When Ba2ZnHfSnO3 (P4/nmm, No. 129) is calculated with DFT-r2SCAN, the bulk modulus is 87 GPa.

We ran DFT-r2SCAN on Hf3Ti4TlPbB12 (P3m1) and found that its bulk modulus is 158 GPa.

We ran DFT-r2SCAN on TaNbSb (P4/nmm, No. 129) and found that its bulk modulus is 79 GPa.

We ran r2SCAN+rVV10 on Pb2BiO2I2F (P4/nmm, No. 129) and found that its bulk modulus is 32 GPa.

When HfNiGe (Pnma, No. 62) is calculated with DFT-r2SCAN, the bulk modulus is 172 GPa.

When In20Sn3N24 (P31m, No. 157) is calculated with DFT-r2SCAN, the bulk modulus is 125 GPa.

We ran r2SCAN+rVV10 on Ga2S3 (P21, No. 4) and found that its bulk modulus is 29 GPa. Experiment gives Ga2S3 (Cc) a bulk modulus of 47 GPa (powder, high-pressure X-ray diffraction).

When GeSiSe3 (P21/c, No. 14) is calculated with r2SCAN+D4, the bulk modulus is 22 GPa.

When Nb2CSe2 (P-3m1) is calculated with DFT-r2SCAN, the bulk modulus is 52 GPa.

When Li5V4B10F2 (R-3m) is calculated with DFT-r2SCAN, the bulk modulus is 105 GPa.

When Li11Ti5O16 (P-1) is calculated with DFT-r2SCAN, the bulk modulus is 113 GPa.

We ran DFT-r2SCAN on Mn2GeO6 (Pbcn, No. 60) and found that its bulk modulus is 247 GPa.

When LiTbSe2 (R-3m, No. 166) is calculated with DFT-r2SCAN, the bulk modulus is 44 GPa.

We ran DFT-r2SCAN on Y3Sb5O12 (I-43m, No. 217) and found that its bulk modulus is 72 GPa.

We ran DFT-r2SCAN on Co2Ni3P3 (I4/mmm, No. 139) and found that its bulk modulus is 188 GPa.

We ran r2SCAN+rVV10 on RbGa2Al5O2N6 (Cmc21, No. 36) and found that its bulk modulus is 137 GPa.

We ran DFT-r2SCAN on SrMo2O7 (P-1, No. 2) and found that its bulk modulus is 50 GPa.

We ran r2SCAN+U on LiAlCr2V2O8 (Imm2) and found that its bulk modulus is 172 GPa.

We ran DFT-r2SCAN on CoPt3 (Pm-3m, No. 221) and found that its bulk modulus is 243 GPa.

We ran DFT-r2SCAN on Ir2PtSn3 (P63/mcm, No. 193) and found that its bulk modulus is 162 GPa.

When In3Ti8O4Te8 (P4/mmm) is calculated with DFT-r2SCAN, the bulk modulus is 43 GPa.

We ran r2SCAN+rVV10 on LiAgSiS3 (C2221, No. 20) and found that its bulk modulus is 52 GPa.

When AcPt3 (Pm-3m) is calculated with DFT-r2SCAN, the bulk modulus is 140 GPa.

We ran DFT-r2SCAN on Ca2YB2N4Cl (P-3m1) and found that its bulk modulus is 79 GPa.